{"formula": "B2 sodium bromide", "xc": "DFT (LDA)", "E − E_rocksalt [meV per atom]": 137.4}
{"formula": "zinc-blende Si0.5Ge0.5", "case": "+1.2% equibiaxial strain in (110)", "xc": "DFT (LDA)", "theoretical E_gap [eV]": 0.40, "observed": "Si0.5Ge0.5 (alloy, amorphous): optical gap = 1.43 eV (film, hydrogenated a-Si,Ge:H, about 50 at.% Ge, magnetron sputtered, Tauc plot)"}
{"formula": "GeBiSbS4", "sg": "R3m", "xc": "rVV10", "theoretical smallest valence-to-conduction band gap at the same k-point [eV]": 0.262}
{"formula": "YNi2Si2", "sg": "I4/mmm", "xc": "DFT-PBEsol", "a-axis length [angstrom]": 3.926, "lattice parameter c [angstrom]": 9.443, "density [g/cm^3]": 5.989, "average nearest-neighbor distance [angstrom]": 2.428, "observed": "a = 3.959, c = 9.55 Å (diffraction)"}
{"formula": "PbSiP2", "sg": "P3m1", "case": "at 4 GPa", "xc": "CHGNet 0.3.0+D3(BJ) (machine-learned potential)", "remark": "doubtful: it relaxed to a cell whose proportions differ from the given one's by over 8%", "frequency of the lowest Γ-point optical mode (negative values denote imaginary frequencies) [cm^-1]": 36.02}
{"formula": "NiAl2", "sg": "I4/mmm", "xc": "MACE-MPA-0 (machine-learned potential)", "cell volume per atom [Å^3/atom]": 13.3}
{"formula": "PbSi7", "sg": "Pm", "xc": "DFT-r2SCAN", "cell volume per atom [Å^3/atom]": 22.1}
{"formula": "Sr2TiPbO6", "sg": "Amm2", "case": "at 3 GPa", "xc": "DFT-PBE", "CBM effective mass [m₀]": 0.63}